Simulation summary

According to HSE06, YRh4O8 (space group No. 166) has a calculated VBM–CBM gap of 0.40 eV. At the GW (G0W0 from r²SCAN) level, CoP2 (space group P21/c) shows a calculated VBM–CBM gap of 0.80 eV. Measurements on it find a band gap of 0.34 eV (powder, temperature dependence of resistivity). According to GW (G0W0 from r²SCAN), BaLa2Ti3O10 (space group Cmcm) has a calculated VBM–CBM gap of 3.75 eV. Experimentally, BaLa2Ti3O10 (C222) has a band gap of 3.33 eV (powder, diffuse reflectance). According to GW (G0W0 from HSE06), Cu2CdGeTeSe3 (space group Cm) has a calculated VBM–CBM gap of 1.05 eV. According to G0W0 from r²SCAN, Na3VB6O13 (space group No. 19) (on the r2SCAN structure) has a calculated VBM–CBM gap of 6.45 eV. According to GW (G0W0 from r²SCAN), silver copper sulfide (AgCuS) (space group No. 62) has a calculated VBM–CBM gap of 1.05 eV. In experiments on AgCuS (room-temperature orthorhombic (beta), Cmc21), the band gap is 1.25 eV (powder, 300 K, diffuse reflectance). According to GW (G0W0 from r²SCAN), TbCuW2O8 (space group No. 2) (remark: 4f levels left out) has a calculated VBM–CBM gap of 2.74 eV. At the r²SCAN level, ordered LiVSe0.5S1.5 (space group No. 156) shows a calculated VBM–CBM gap of 0.19 eV. At the r²SCAN level, BaF (space group Fddd) shows a calculated VBM–CBM gap of 0.14 eV. According to HSE06, HoVO3 (space group P21/c) (remark: 4f levels left out) has a calculated VBM–CBM gap of 2.79 eV. According to HSE06, Sr2RhZrO6 (space group Fm-3m) has a calculated VBM–CBM gap of 0.39 eV. According to HSE06, Na3PaPu2Se6 (space group No. 12) has a calculated VBM–CBM gap of 0.42 eV. According to G0W0 from r²SCAN, plus r²SCAN's shift by spin-orbit coupling, CsCu2I3 (space group No. 63) (on the r2SCAN+rVV10 structure) has a calculated VBM–CBM gap of 3.73 eV. According to HSE06, Eu3SiO6 (space group No. 36) has a calculated VBM–CBM gap of 0.14 eV. At the GW (G0W0 from r²SCAN) level, CZTS (Cu2ZnSnS4) (space group No. 82) shows a calculated VBM–CBM gap of 1.19 eV. According to GW (G0W0 from r²SCAN), CuGaSnSe4 (space group No. 82) has a calculated VBM–CBM gap of 1.48 eV. In the lab, CuGaSnSe4 (tetragonal) shows a band gap of 1.42 eV. At the level of an optimally tuned hybrid with spin-orbit coupling, spinel tin nitride (on the r2SCAN structure) shows a calculated VBM–CBM gap of 1.56 eV. Experiment gives it a band gap of 1.55 eV (γ, spinel). At the HSE06 level, NaSrZnF6 (space group No. 149) shows a calculated VBM–CBM gap of 0.89 eV. At the GW (G0W0 from r²SCAN) level, ordered CuGa0.5Al0.5Se2 (space group No. 121) shows a calculated VBM–CBM gap of 1.45 eV. As measured, CuGa0.5Al0.5Se2 (alloy) has a band gap of 2.21 eV (single crystal, 10 K, from A exciton series, wavelength-modulated reflectivity). According to r²SCAN, RbYbZrF7 (space group No. 63) has a calculated VBM–CBM gap of 0.20 eV. According to HLE17, thorium oxytelluride (ThOTe) (space group No. 129) (on the r2SCAN structure) (remark: it relaxed far from the starting structure) has a calculated VBM–CBM gap of 1.07 eV. In experiments on it, the optical gap is 1.45 eV (at an unstated temperature, by optical absorption, on a single crystal). According to GW (G0W0 from r²SCAN), TlCuThSe3 (space group No. 63) has a calculated VBM–CBM gap of 2.54 eV. At the HSE06 level, Cs2Co2Cl7 (space group C2/m) shows a calculated VBM–CBM gap of 1.00 eV. According to HSE06, Rb4NaNp3S8 (space group No. 166) has a calculated VBM–CBM gap of 0.92 eV.